Computed values

formula  space group  case  lab value  method  remark  atomic volume [Å³ per atom]
ScCu2InO4  C2/m, no. 12  -2.25% biaxial strain in the (001) plane  -  MACE-MPA-0 (machine-learned potential)  -  13.5
Si2CGe  P-4m2, no. 115  -2% biaxial strain in the (001) plane  -  GFN1-xTB (tight binding)  -  16.0
PtCo  C2/m, no. 12  -  PtCo (P4/mmm): volume 13.34 Å³/atom (diffraction)  MACE-MPA-0 (machine-learned potential)  -  13.5
zinc-blende CuCl  F-43m  started as R3m  volume 19.90 Å³/atom (diffraction)  GFN1-xTB (tight binding)  -  20.9
HgZnSe2  P3m1, no. 156  -  -  SevenNet-l3i5 (machine-learned potential)  -  27.1
CuAu-ordered InGaP2  P-4m2  -  -  GGA-PBEsol  -  22.6
TaWN2  Pmm2  -  -  rev-vdW-DF2  -  10.5
W6MoN7  Cm, no. 8  +1% uniaxial strain along [010]  -  SevenNet-l3i5 (machine-learned potential)  -  10.4
B2 cesium hydride  -  -  CsH (Fm-3m): volume 32.40 Å³/atom (diffraction)  PET-MAD-S 1.6 (machine-learned potential)  -  27.9
TiZrO4  P-4m2, no. 115  at 3 GPa  -  SevenNet-l3i5 (machine-learned potential)  -  10.7
BaCl2  P-62m  -1% uniaxial strain along [11-20]  unstrained BaCl2 (Fm-3m): volume 32.95 Å³/atom (diffraction)  SevenNet-l3i5+D3(BJ) (machine-learned potential)  -  29.2
Cd4SeTe3  Cm, no. 8  -  -  LDA  -  32.0
Co2Ni5  Immm, no. 71  +2% uniaxial strain along [100]  -  GGA-PBEsol  -  10.4
TiNbSi2  Immm, no. 71  -1.2% uniaxial strain along [010]  -  PET-MAD-S 1.6 (machine-learned potential)  -  15.0
CdSnTe2  P4mm, no. 99  -  -  optB88-vdW  -  33.3
Co3Ni2  C2/m  -  -  EAM (force field)  -  11.1
alpha-BeI2  Ibam  -  volume 34.29 Å³/atom (diffraction)  MACE-MPA-0+D3(BJ) (machine-learned potential)  -  32.1
SiSn  I-4m2  -  -  GFN1-xTB (tight binding)  -  18.9
t-selenium  -  +1.2% biaxial strain in the (11-20) plane  unstrained Se (P3221): volume 27.10 Å³/atom (diffraction)  PET-OMAD-S+D3(BJ) (machine-learned potential)  -  22.7
CaMgF4  P4/mmm, no. 123  +1% biaxial strain in the (100) plane  -  PET-OMat-S (machine-learned potential)  -  12.3
Zn3GeO4  R3m, no. 160  -  -  rev-vdW-DF2  -  12.6
In2PSb  R3m  -1% biaxial strain in the (0001) plane  -  GGA-PBE  -  30.9
HgMnTe2  R3m, no. 160  -  -  GGA-PBEsol  not the ground state  32.6
Ru  Im-3m  -  Ru (P63/mmc): volume 13.57 Å³/atom (diffraction)  r²SCAN  -  14.0